DFT results

compound, symmetry, system, measured, theory, remark, result
CrAu₄, I4/m, "(110)-oriented surface, 4.6 Å thick", -, GGA-PBE, -, work function φ 5.10 eV
NiSi, Pmmn, -, NiSi (Pnma): volume = 12.15 Å³/atom (diffraction), RPBE, -, V/N 11.9 Å³ per atom
FeCoTi2, Fm-3m, -, -, r²SCAN, doubtful, net magnetic moment μ 0.24 Bohr magnetons per atom
Ga2Al2N3P, P3m1, "S substituting for P, 1 in 4", -, GGA-PBEsol, -, density of states within about 0.4 eV of the Fermi energy 0.086 states/eV per atom
TiSeTe, P3m1, "2D form, number of layers: 3", -, LDA, -, density of states within about 0.2 eV of the Fermi energy 0.434 states/eV per atom
2H-SnS2, P-3m1, "sheet, 4 layers", "SnS2 (P-3m1): ionisation energy = 6.44 eV (single crystal, 300 K, slight surface contamination, possible band bending, XPS)", r2SCAN+D3(BJ), -, E_vac − E_VBM 6.93 eV
InN, F-43m, "(110) surface, 7.1 Å film", InN (P63mc): electron affinity = 5.8 eV, GGA-PBE, -, electron affinity (EA) 4.60 eV
Bi₂Te₂S, R-3m, "2D form, number of layers: 2", "bulk Bi2Te2S (R-3m): band gap = 0.22 eV (polycrystal, from the Seebeck coefficient against temperature)", HSE06@PBE, -, calculated Eg^dir 0.931 eV
rock salt YN, -, "(110)-oriented surface, 6.9 Å thick", bulk YN (Fm-3m): band gap = 1.5 eV, HSE06@PBE, -, calculated electronic band gap 1.89 eV
Ni₂GeSi, Pmc2₁, -, -, SevenNet-0 (machine-learned potential), -, V/N 12.9 Å³ per atom
SnSiO₄, Pmn2₁, "(100)-oriented surface, 5.9 Å thick", -, GGA-PBE, -, E_vac − E_VBM 7.59 eV
Ru₂Fe₄CoNi₅, I4mm, -, -, GGA-PBE, -, net magnetic moment μ 1.27 Bohr magnetons per atom
Sn₃PbS₄, Pm-3m, -, -, r²SCAN, -, V/N 25.1 Å³ per atom
Mo5B6, Cmmm, "V substituting for Mo (site 1 of 3), 10% V", -, r2SCAN+SOC, -, density of states within about 0.4 eV of the Fermi energy 0.375 states/eV per atom
Cd₂MgS₃, P3m1, "(11-20)-oriented surface, 4.1 Å thick", -, GGA-PBEsol, -, surface energy σ 0.42 J/m^2
Si₂GeO₆, C2, -, -, MACE-MPA-0 (machine-learned potential), -, V/N 13.6 Å³ per atom
Hf₂ZrS₄Se₂, C2/m, "neutral Se antisite on the Hf site, 27 atoms/cell", -, r2SCAN+D3(BJ), -, mean outward displacement of first-shell atoms from the defect site 0.003 Å; maximum change in position of a host atom 0.092 Å
Ga₂AsSb, R3m, "Te on the Sb site (site 2 of 2), site fraction 1/8", -, PBE+D3(BJ), doubtful: it includes the strain energy of another functional's geometry, substitution energy 0.17 eV
GaAlAs₂, R3m, -, -, HSE06, -, calculated Eg^dir 1.901 eV
h-MgO, P63/mmc, "neutral Mg vacancy, 32-atom cell", -, GGA-PBE, -, mean outward displacement of first-shell atoms from the defect site 0.120 Å; maximum change in position of a host atom 0.152 Å
ReVS₃Te, Pmn2₁, "2D form, 1-layer-thick film", -, PBE+D3(BJ), -, mean nearest-neighbour distance 2.406 Å; geometric thickness (center to center of the outermost atoms) 3.434 Å; unit-cell parameter a 3.188 Å; cell length b 5.504 Å
Sc₂AlN₃, I4/mmm, "(110)-oriented surface, 8.8 Å thick", -, rev-vdW-DF2, -, electron affinity (EA) 3.14 eV
Y₃Pd₄, R-3, "Au on the Pd site (site 2 of 3), site fraction 1/16", -, GGA-PBEsol, -, substitution energy 0.16 eV
Fe₄Ni, I4/mmm, -, -, EAM (force field), -, G_VRH 74.30 GPa; E_Hill 198.5 GPa; elastic tensor component C11 238.9 GPa; elastic tensor component C12 172.9 GPa; elastic tensor component C13 191.6 GPa; elastic tensor component C33 223.7 GPa
In₂SeS, R3m, "As on the S site, site fraction 1/7", -, LDA, -, calculated occupied-unoccupied gap 0.000 eV
Ge2SbAsTe5, P3m1, "neutral Sb-on-As antisite, 36-atom cell", -, LDA, -, calculated occupied-unoccupied gap 0.146 eV
Ga₂PAs, P-4m2, "neutral P monovacancy, 32 atoms/cell", -, revPBE, -, calculated occupied-unoccupied gap 0.000 eV
AgCuNiSn, F-43m, "Al substituting for Sn, 1 in 8", -, GGA-PBEsol, -, unit-cell parameter a 6.136 Å; mean distance between the dopant and its 8 nearest neighbours 2.572 Å; relative change in volume per atom -1.407 %
HfNi3, P63/mmc, "Sb substituting for Hf, 1 in 6", -, GGA-PBE, -, density of states within about 0.4 eV of the Fermi energy 0.511 states/eV per atom
In₂GaPAs₂, Imm2, "(010)-oriented surface, 6.2 Å thick", -, PBE+D3, -, electron affinity (EA) 4.58 eV
Al₄GeO₈, C2/m, -, -, SevenNet-l3i5 (machine-learned potential), -, bulk modulus 169 GPa
B2 AlCo, Pm-3m, -, bulk modulus = 162 GPa, optB88-vdW, -, bulk modulus 182 GPa